Calculated properties

| crystal | symmetry | system | functional | result | experiment |
|---|---|---|---|---|---|
| AsSBr | P2_1/m | Si-for-As substitution, substituted fraction x = 1/8 | r2SCAN+D3(BJ) | lattice parameter a 6.283 Å; cell length b 3.735 Å; unit-cell edge length c 6.579 Å; average distance from the dopant site to its 6 nearest neighbors 2.607 Å; relative change in volume per atom 0.823 % | - |
| Sn3TaSSe7 | Pm | - | r2SCAN+D3(BJ) | lattice parameter a 6.166 Å; cell length b 3.714 Å; unit-cell edge length c 13.38 Å; conventional-cell β 90.47 degrees | - |
| HgCs2F4 | I4/mmm | - | DFT-HSE06 | lattice parameter a 4.688 Å; unit-cell edge length c 14.57 Å | a = 4.625 Å (single crystal, single-crystal diffraction) |
| Zn4CuCa2Ge3 | C222 | - | DFT-PBEsol | lattice parameter a 5.750 Å; cell length b 5.757 Å; unit-cell edge length c 10.78 Å | - |
| Ta2SrBa3O9 | P-3m1 | Y-for-Ta substitution, substituted fraction x = 1/4 | DFT-r2SCAN | lattice parameter a 6.005 Å; unit-cell edge length c 7.745 Å; average distance from the dopant site to its 6 nearest neighbors 2.216 Å; relative change in volume per atom 3.799 % | - |
| Ga5AlN5As | P3 | In substituting for Ga (site 3 of 3), 6.67% In | DFT-r2SCAN | lattice parameter a 5.759 Å; unit-cell edge length c 5.408 Å; average distance from the dopant site to its 4 nearest neighbors 2.168 Å; relative change in volume per atom 1.675 % | - |
| BaH4O3 | Pmc2_1 | - | DFT-HSE06 | lattice parameter a 3.891 Å; cell length b 6.385 Å; unit-cell edge length c 7.007 Å | - |
| wolframite indium tantalate | - | Ir-for-Ta substitution, substituted fraction x = 1/4 | DFT-r2SCAN | lattice parameter a 4.823 Å; cell length b 5.784 Å; unit-cell edge length c 5.176 Å; average distance from the dopant site to its 6 nearest neighbors 1.976 Å; relative change in volume per atom -0.538 % | - |
| Al3Ga3InSb7 | R3m | Sn-for-Sb substitution (site 6 of 7), substituted fraction x = 1/28 | DFT-r2SCAN | lattice parameter a 4.386 Å; unit-cell edge length c 75.60 Å; average distance from the dopant site to its 4 nearest neighbors 2.636 Å; relative change in volume per atom -0.021 % | - |
| monoclinic LaTaO4 | P21/c | Cd substituting for La, 1 in 4 | DFT-r2SCAN | lattice parameter a 7.645 Å; cell length b 5.581 Å; unit-cell edge length c 7.748 Å; relative change in volume per atom -1.193 % | - |
| SnTi3 | Pm-3m | Ga-for-Sn substitution, substituted fraction x = 1/8 | DFT-r2SCAN | lattice parameter a 4.137 Å; average distance from the dopant site to its 12 nearest neighbors 2.864 Å; relative change in volume per atom -1.281 % | - |
| In2Au5 | C2/c | - | DFT-PBEsol | lattice parameter a 13.14 Å; cell length b 5.136 Å; unit-cell edge length c 7.553 Å; crystallographic density Dx 15.89 g cm⁻³; average nearest-neighbour interatomic distance 2.860 Å; conventional-cell β 95.19 degrees | - |